formula & space group & system & method & remark & result & measured \\
\hline
intermetallic WMoCo$_{3}$Ru$_{3}$ & P-6m2 & - & LAK & - & density of states within about 0.2 eV of the Fermi energy 0.616 states/eV per atom & - \\
zinc-blende InAs & F-43m & - & PBE0 & - & calculated E$_{gap}$ 0.84 eV & band gap = 0.36 eV \\
tetragonal bismuth oxychloride & P4/nmm & uniaxial strain ε = +3% along [110] & PBE+D3(BJ) & - & wavenumber of the lowest-lying optical phonon at the Brillouin zone centre (negative if imaginary) 64.10 cm⁻¹ & - \\
BaSrHfTaO6 & F-43m & - & DFT-PBE & - & density of states within about 0.2 eV of the Fermi energy 0.205 states/eV per atom & - \\
GaVS2Se2 & Pm & +2.4% shear strain between [001] and [010] & DFT (LDA) & doubtful & highest spin moment of any atom 0.000 μ_B & - \\
Zn4SeS3 & P-43m & at 15 GPa & WC & - & calculated direct band gap 2.168 eV & - \\
ordered Si$_{0.5}$Sn$_{0.5}$ & Pm-3m & pressure: 2 GPa & DFT (LDA) & - & density of states within about 0.2 eV of the Fermi energy 0.514 states/eV per atom; ⟨v$_{F}$⟩ 14.91 10⁵ m/s & - \\
CsNaCrF$_{6}$ (cesium sodium chromium fluoride) & Imma & - & DFT-r2SCAN & - & highest spin moment of any atom 2.000 μ_B & - \\
ε-Ag$_{3}$Sn & Pmmn & biaxial ε$_{∥}$ = +1.6%, (010) plane & DFT-PBE & - & d$_{max}$ from Ag to its first coordination shell 3.111 Å; out-of-plane strain ε$_{⊥}$ for the (010) orientation -1.459 % & - \\
La$_{2}$RuAlO$_{6}$ (lanthanum ruthenium aluminum oxide) & P4/mmm & - & HSE03 & - & calculated E$_{gap}$ 0.00 eV & - \\
CdHg$_{4}$S$_{4}$Te & R3m & - & DFT-PBE & - & calculated E$_{gap}$ 0.00 eV & - \\
NaNbO$_{3}$ (sodium niobate) & R3m & - & DFT-PBEsol & - & density ρ 4.419 g cm⁻³; lattice parameter along the a axis 5.567 Å; unit-cell edge length c 6.884 Å; mean bond length between the Na site and its 12 nearest neighbours 2.805 Å & NaNbO3 (orthorhombic, Pbcm): density = 4.55 g/cm³ \\
ScSbSeTe$_{2}$ & R3m & - & DFT (LDA) & - & ΔH$_{f}$ -0.80 eV/atom & - \\
Rb$_{2}$PdCl$_{4}$ (rubidium tetrachloropalladate) & P4/mmm & - & DFT-PBE & - & mean atomic volume 34.3 Å3/atom & - \\
NbWCr$_{2}$N$_{2}$ (niobium tungsten chromium nitride) & P4/nmm & biaxial ε$_{∥}$ = +1.5%, (100) plane & DFT (LDA) & - & mean atomic volume 10.8 Å3/atom & - \\
intermetallic Au$_{8}$In$_{3}$Bi & P-6m2 & - & DFT-PBEsol & doubtful & density of states within about 0.4 eV of the Fermi energy 0.344 states/eV per atom & - \\
Li2O & Fm-3m & -1% biaxial strain in the (111) plane & DFT-r2SCAN & - & mean atomic volume 7.8 Å3/atom & unstrained Li2O (Fm-3m): volume = 8.18 Å³/atom (diffraction) \\
ordered GaTe$_{0.5}$Se$_{0.5}$ & Fmmm & biaxial ε$_{∥}$ = -1%, (001) plane & PET-OMAD-S (machine-learned potential) & - & mean atomic volume 24.1 Å3/atom & - \\
ordered PbS$_{0.5}$Se$_{0.5}$ & R-3m & +3% shear, axes [1-100] and [0001] & RPBE & - & ΔE vs. the undeformed cell 3.332 meV/atom; shear component of the stress tensor 1.210 GPa & - \\
B2 ruthenium monosilicide & - & - & DFT-PBEsol & - & Voigt–Reuss–Hill shear modulus 119.2 GPa; E$_{Hill}$ 312.8 GPa; elastic stiffness constant C$_{11}$ 539.1 GPa; elastic stiffness constant C$_{12}$ 147.6 GPa; elastic stiffness constant C$_{44}$ 84.47 GPa & - \\
Cs2LaYZn2Te6 & C2/m & +2% uniaxial strain along [001] & DFT-PBE & - & calculated direct band gap 1.528 eV & - \\
intermetallic HfW & Pm-3m & - & DFT-PBEsol & - & mean atomic volume 17.9 Å3/atom & - \\
NbMoN$_{2}$ (niobium molybdenum nitride) & P-3m1 & uniaxial strain ε = -3% along [0001] & DFT-PBE & - & average Poisson strain 0.808 % & - \\
zinc-blende germanium carbide & F-43m & - & WC & - & relative total energy (Cm phase taken as zero) -388.5 meV/atom & - \\
CaMnPBr & P4/mmm & - & MACE-MPA-0 (machine-learned potential) & not the ground state & ΔH$_{f}$ -0.71 eV/atom & - \\
WReS$_{2}$Te$_{2}$ & P3m1 & - & rVV10 & - & ΔH$_{f}$ -0.19 eV/atom & - \\
InGaSSe & P-6m2 & biaxial ε$_{∥}$ = -0.75%, (0001) plane & r2SCAN+D4 & - & ΔE vs. the undeformed cell 0.987 meV/atom; mean in-plane normal stress in the tension-positive convention -0.838 GPa & - \\
half-Heusler IrMnSb & - & biaxial ε$_{∥}$ = +0.75%, (111) plane & DFT-PBEsol & - & density of states within about 0.2 eV of the Fermi energy 0.448 states/eV per atom; ⟨v$_{F}$⟩ 4.201 10⁵ m/s; spin polarization around the Fermi energy 61.30 %; highest spin moment of any atom 3.220 μ_B; ΔE vs. the undeformed cell 1.423 meV/atom; mean in-plane normal stress in the tension-positive convention 1.632 GPa & - \\
ScInAlN$_{3}$ (scandium indium aluminum nitride) & P3m1 & - & optB88-vdW & - & elastic stiffness constant C$_{33}$ 412.1 GPa; elastic stiffness constant C$_{44}$ 103.4 GPa & - \\
ordered Ge$_{0.25}$Si$_{0.75}$O$_{2}$ & P2/m & - & rigid-ion Morse (force field) & - & mean atomic volume 8.6 Å3/atom & - \\
MnFeO$_{3}$ (manganese iron oxide) & R3c & pressure: 3 GPa & DFT-PBEsol & - & relative volume change -1.331 % & - \\
AgInTe$_{2}$ (silver indium telluride) & R-3m & - & PET-MAD-S 1.6 (machine-learned potential) & - & ΔH$_{f}$ -0.28 eV/atom & AgInTe2 (I-42d): formation enthalpy = -123 kJ/mol \\